Computed values

| Crystal | Space group | Case | Functional | Remark | Result | lab value |
|---|---|---|---|---|---|---|
| orthorhombic SnZnHgTe3 | Imm2 | - | GGA-PBEsol | - | cell volume per atom 35.1 Å^3/atom | - |
| trigonal ReMoS2Te2 | P3m1 | +2% (0001) biaxial strain | PBE+D3(BJ) | - | near-Fermi-level density of states (DOS, window half-width ≈ 0.2 eV) 0.503 states/eV per atom; energy difference ΔE with respect to the unstrained lattice 7.340 meV per atom; half-trace of the in-plane stress tensor (compression negative) 2.995 GPa | - |
| tetragonal AuMnSb | I-4m2 | - | PET-OMat-S (machine-learned potential) | - | cell volume per atom 22.5 Å^3/atom | AuMnSb (F-43m): volume = 21.58 Å³/atom (diffraction) |
| rhombohedral YAlSe3 | R3c | - | GGA-PBE | - | cell volume per atom 24.7 Å^3/atom | - |
| zinc-blende CdTe | F-43m | -3% uniaxial strain along [111] | PET-MAD-S 1.6 (machine-learned potential) | without LO-TO splitting | highest-frequency Γ mode without LO–TO splitting 139 cm-1 | unstrained CdTe (F-43m): highest zone-centre phonon = 141 cm⁻¹ (Raman scattering) |
| monoclinic ordered ZnS0.75Te0.25 | Cm | - | AM05 | doubtful | hole conductivity effective mass (directional harmonic mean) 0.336 m0 | - |
| monoclinic ordered GaP0.4As0.4Sb0.2 | Cm | - | HSE06@PBE | - | theoretical E_gap 1.30 eV | - |
| MgZnGe2O6 | R3 | -2.4% uniaxial strain along [11-20] | GGA-PBEsol | - | unit-cell edge length c 13.91 Å; calculated density 5.605 g/cm^3; average nearest-neighbor distance 1.897 Å; shortest Ge nearest-neighbour distance 1.858 Å; longest Ge bond length in the first coordination shell 1.974 Å; mean ε_trans 0.749 % | - |
| trigonal InGaAlP3 | P3m1 | +3.6% [1-100]/[0001] shear strain | PW91 | - | effective mass of electrons 0.10 m0 | - |
| orthorhombic ordered In0.5Al0.25Ga0.25As0.75Sb0.25 | Amm2 | 100% unlike-species pairs, Amm2 ordering | HSE03 | - | theoretical E_gap 0.73 eV | - |
| tetragonal ZrMoN2 | P4/mmm | - | LDA | - | theoretical E_gap 0.00 eV | - |
| trigonal ScInAl2O6 | P-3m1 | - | LAK | - | hole conductivity effective mass (directional harmonic mean) 1.619 m0 | - |
| tetragonal ordered BaZr0.5Ti0.5O3 | P4/mmm | under 8 GPa | GGA-PBEsol | doubtful | hole conductivity effective mass (directional harmonic mean) 1.184 m0 | - |
| tetragonal Sr4VMn2O10 | I4/mmm | - | PBE+U | - | maximum local spin moment 3.450 μB | - |
| trigonal Ba3MgV2O9 | P-3m1 | - | PBE+U | - | E_f -2.92 eV atom⁻¹ | - |
| IrPd3 | P-6m2 | at 4 GPa | GGA-PBE | - | N(E_F) 1.735 states/eV per atom | - |
| orthorhombic BiSbS2I2 | Pmn2_1 | +0.5% strain applied along the [100] axis | SevenNet-0+D3(BJ) (machine-learned potential) | without LO-TO splitting | highest-frequency Γ mode without LO–TO splitting 281 cm-1 | - |
| trigonal In2AlP2As | P3m1 | - | MS2 | - | cell volume per atom 24.6 Å^3/atom | - |
| cubic WNb | Pm-3m | under 8 GPa | LDA | - | theoretical E_gap 0.00 eV | - |
| cubic Fe3Sn | Fm-3m | - | GGA-PBE | - | E_f 0.09 eV atom⁻¹ | - |
| orthorhombic ordered Hf0.25Zr0.25Ti0.5O2 | Pmm2 | - | MACE-MPA-0+D3(BJ) (machine-learned potential) | - | cell volume per atom 10.6 Å^3/atom | - |
| lonsdaleite (C) | P63/mmc | - | GGA-PBE | - | Debye temperature Θ_D from the average sound velocity 2224 K | C (diamond): Debye temperature = 2230 K (mostly from low-temperature calorimetry) |
| tetragonal ordered Hf0.5Zr0.5In3 | I4mm | - | GGA-PBEsol | - | calculated density 9.209 g/cm^3; average nearest-neighbor distance 3.028 Å; length of lattice vector a 4.282 Å; unit-cell edge length c 18.86 Å; In-site bond length averaged over the 12 nearest neighbours 3.132 Å | - |
| tetragonal ordered Hf0.75Zr0.25O2 | I-42m | +2% strain applied along the [001] axis | GGA-PBEsol | - | mean ε_trans -0.218 % | - |
| tetragonal ordered MgHf0.5Zr0.5O3 | P4/mmm | - | GGA-PBEsol | - | effective mass of electrons 0.24 m0 | - |
| monoclinic ordered Si0.5Ge0.5 | C2/c | under 1 GPa | GGA-PBE | doubtful | effective mass of electrons 0.27 m0 | - |
| tetragonal lead titanate | - | +2.4% biaxial (001) strain at constant perpendicular cell length | PBEsol+U | - | energy difference ΔE with respect to the unstrained lattice 15.00 meV per atom; half-trace of the in-plane stress tensor (compression negative) 7.588 GPa | - |
| tetragonal ZnSnO2 | P4/nmm | - | HSE06@PBE | - | theoretical E_gap 1.93 eV | - |
| cubic Ta4InTe4Se4 | F-43m | - | GGA-PBE | - | cell volume per atom 26.8 Å^3/atom | - |
| orthorhombic MoAg | Cmmm | -2.4% (100) biaxial strain | r²SCAN | - | cell volume per atom 16.1 Å^3/atom | - |
| orthorhombic BVO4 | Cmmm | - | rev-vdW-DF2 | - | E_f -1.92 eV atom⁻¹ | - |
| cubic TiMoHf2 | Fm-3m | - | GGA-PBE | - | bulk modulus 131 GPa | - |